According to BLYP, CuAlTi2O6 (R3) has a volume of 10.4 Å³/atom.
At the PBE level, Cu2Ni3Sn2 (C2/m) shows a volume of 16.2 Å³/atom.
According to PET-OMat-S (machine-learned potential), IrTeSe (Cm) has a volume of 22.3 Å³/atom.
At the Stillinger-Weber (force field) level, ordered CdS0.75Se0.25 (Cm) shows a volume of 25.5 Å³/atom.
According to Stillinger-Weber (force field), 6H-ZnS has a volume of 19.7 Å³/atom. Experimentally, ZnS (8-layer polytype, P63mc) has a volume of 19.71 Å³/atom (diffraction).
According to r2SCAN+D3(BJ), ordered AlAs0.5Sb0.5 (P-4m2) has a volume of 25.7 Å³/atom.
At the vdW-DF-cx level, TiZrHfN3 (C2) shows a volume of 11.1 Å³/atom.
According to r2SCAN+rVV10, PbPTe3 (R-3) has a volume of 34.0 Å³/atom.
According to PBEsol, W3TaSi3Ge (Pmm2) has a volume of 15.0 Å³/atom.
At the PET-OMAD-S (machine-learned potential) level, Ti8AlVC3N3 (P3m1) shows a volume of 11.3 Å³/atom.
According to PET-MAD-S 1.6 (machine-learned potential), CdHg2Se3 (P3m1) has a volume of 29.5 Å³/atom.
According to PBEsol, ordered AlP0.5As0.5 (P3m1) has a volume of 21.6 Å³/atom.
According to PBE, SnCu3 (P63/mmc) has a volume of 14.7 Å³/atom. Measurements on SnCu3 (Cmcm) find a volume of 14.28 Å³/atom (293 K, diffraction).
At the PBEsol level, Al6In2As5N3 (Pm) shows a volume of 18.2 Å³/atom.
According to rev-vdW-DF2, GeBiSbSe4 (R3m) has a volume of 26.6 Å³/atom.
At the LDA level, PtIr2Au3 (P4mm) shows a volume of 15.5 Å³/atom.
At the MACE-MPA-0+D3(BJ) (machine-learned potential) level, ordered Mg0.5Zn0.5O (P4/mmm) shows a volume of 9.7 Å³/atom.
At the PET-OMat-S (machine-learned potential) level, Cd12S9Te2Se (P31m) shows a volume of 28.0 Å³/atom.
According to PBEsol, NiBe (R-3m) has a volume of 8.7 Å³/atom.
According to PBE, Ti3Se4 (P63/m) has a volume of 21.7 Å³/atom.
According to PBE, Cs2SnI3Cl3 (Fmm2) has a volume of 42.5 Å³/atom.
At the PBE level, Ni3In2Sb2 (C2/m) shows a volume of 18.5 Å³/atom.
According to PBEsol, CoLiCs2F6 (R-3m) has a volume of 15.5 Å³/atom.
At the SevenNet-0 (machine-learned potential) level, K2HN (R3m) shows a volume of 20.6 Å³/atom.
According to PBEsol, CoFe4 (C2/m) (remark: doubtful) has a volume of 9.8 Å³/atom.
According to PET-OMAD-S (machine-learned potential), Hf2CN (R-3m) has a volume of 11.8 Å³/atom.
At the r2SCAN+D3(BJ) level, SiGe3O8 (P3m1) shows a volume of 19.6 Å³/atom.
According to r2SCAN+D3(BJ), Ga3In2AlN6 (C2/m) has a volume of 10.2 Å³/atom.
At the rev-vdW-DF2 level, Bi2MnS2Te2 (R3m) shows a volume of 27.2 Å³/atom.
According to r2SCAN, V3Sb2 (R-3m) has a volume of 17.8 Å³/atom.
At the PBE level, ZrHfSc3YO10 (Cm) shows a volume of 14.2 Å³/atom.
At the bond-order (force field) level, GaAs shows a volume of 22.7 Å³/atom. In experiments on it, the volume is 22.59 Å³/atom (diffraction).